DFT results

When MoRu (space group Pmma) is calculated with HSE06, the volume per atom is 14 Å^3/atom. When hcp magnesium metal (space group P6₃/mmc) (-1.2% uniaxial strain along [11-20]) is calculated with EAM (force field), the volume per atom is 23 Å^3/atom. In experiments on unstrained Mg (P63/mmc), the volume is 23.79 Å³/atom (diffraction). When MoRu3Al2 (space group P4/mmm) is calculated with r2SCAN, the volume per atom is 14 Å^3/atom. When ZrPd₄Pt₄ (space group Cm) is calculated with PET-OMat-S (machine-learned potential), the volume per atom is 16 Å^3/atom. When ferruccite (sodium fluoroborate) is calculated with PBEsol, the volume per atom is 12 Å^3/atom. Experiment gives it a volume of 12.11 Å³/atom (diffraction). When ordered Hf₀.₇₅Zr₀.₂₅Se₂ (space group P-3m1) (at 2 GPa) is calculated with rVV10, the volume per atom is 25 Å^3/atom. When Lu₄SnC₂Sb (space group P-6m2) is calculated with HSE06, the volume per atom is 21 Å^3/atom. We ran PBEsol on MgZrN₂ (space group R-3m) (+2% biaxial strain in the (0001) plane) and found that its volume per atom is 12 Å^3/atom. When SnGeSi₄ (space group P3m1) is calculated with r2SCAN, the volume per atom is 23 Å^3/atom. We ran r2SCAN on rock-salt VC (space group Fm-3m) and found that its volume per atom is 9 Å^3/atom. Experiment gives it a volume of 9.14 Å³/atom (diffraction). When Cs₃Bi₃SeS₅ (space group Cm) is calculated with r2SCAN, the volume per atom is 31 Å^3/atom. When Mg₆ZnO₇ (space group R-3m) is calculated with PBEsol, the volume per atom is 9 Å^3/atom. When GaAl2BP4 (space group Amm2) is calculated with r2SCAN, the volume per atom is 18 Å^3/atom. We ran rSCAN on ordered InP₀.₇₅As₀.₂₅ (space group P3m1) and found that its volume per atom is 26 Å^3/atom. When Lu2Se3 (space group R-3c) is calculated with r2SCAN, the volume per atom is 27 Å^3/atom. When Hf₃AgGa₂ (space group P4/mmm) is calculated with PBEsol, the volume per atom is 18 Å^3/atom. We ran HSEsol+SOC on Sr2Ru4Ge2AsP (space group Amm2) (-1% biaxial strain in the (100) plane) and found that its volume per atom is 18 Å^3/atom. When CaMg₂Sb₂ (space group P-3m1) (at 8 GPa) is calculated with PBEsol, the volume per atom is 24 Å^3/atom. As measured, CaMg2Sb2 (P-3m1) at ambient pressure has a volume of 28.51 Å³/atom (diffraction). We ran r²SCAN+rVV10 on Ta2V3Mn (space group R-3m) and found that its volume per atom is 14 Å^3/atom. We ran r2SCAN on Sr₂AuNi₂ (space group Immm) and found that its volume per atom is 22 Å^3/atom. When PdGaO2 (space group R-3m) is calculated with HSE12, the volume per atom is 11 Å^3/atom. When B1 zirconium mononitride (+3% biaxial strain in the (111) plane) is calculated with r²SCAN+D3(BJ), the volume per atom is 12 Å^3/atom. In experiments on unstrained ZrN (Fm-3m), the volume is 11.99 Å³/atom (diffraction). We ran PET-MAD-S 1.6 (machine-learned potential) on A15 V3Si (space group Pm-3n) and found that its volume per atom is 13 Å^3/atom. Measurements on it find a volume of 13.24 Å³/atom (diffraction). When ordered Sn₀.₇₅Ge₀.₂₅S₂ (space group P1) is calculated with r2SCAN, the volume per atom is 27 Å^3/atom.